DFT results

Calculations on TiPdGe [F-43m] with LDA yield a volume of 16.5 Å³ per atom. Experiment gives TiPdGe (P-62m) a volume of 15.52 Å³/atom (293 K, diffraction).
With rVV10, we obtain for C₇H₅IO₂ [P2₁] (at 3 GPa) a volume of 10.2 Å³ per atom. In experiments on C7H5IO2 (P21) at ambient pressure, the volume is 11.98 Å³/atom (153 K, diffraction).
With PET-OMat-S (machine-learned potential), we obtain for Mn₄AgAl₅ [P4/mmm] a volume of 13.9 Å³ per atom.
Calculations on Ni5GaP [P4/mmm] (+1.6% biaxial strain in the (100) plane) with LDA yield a volume of 11.0 Å³ per atom.
With r2SCAN, we obtain for CoAg4Cu3 [P3m1] (+1.5% biaxial strain in the (10-10) plane) a volume of 14.7 Å³ per atom.
Calculations on Co₂Pd₂Ni₃ [Cm] with SevenNet-l3i5 (machine-learned potential) yield a volume of 12.3 Å³ per atom.
With SevenNet-l3i5 (machine-learned potential), we obtain for ScTiTa₂O₈ [P2] a volume of 11.7 Å³ per atom.
With PBEsol, we obtain for HfTiNi₂Si₂ [R3m] a volume of 14.8 Å³ per atom.
Calculations on W₅SiN₆ [P3m1] with PBEsol yield a volume of 11.1 Å³ per atom.
Calculations on La₃CeCu₂O₈ [Amm2] (at 4 GPa) with PBEsol yield a volume of 13.3 Å³ per atom.
Calculations on Pd₂AuMg [P4₂/mmc] (+0.5% uniaxial strain along [110]) with r2SCAN yield a volume of 16.0 Å³ per atom.
With r2SCAN, we obtain for NaCl-type mercury(II) telluride (at 1 GPa) a volume of 27.8 Å³ per atom. As measured, HgTe (F-43m) at ambient pressure has a volume of 33.70 Å³/atom (diffraction).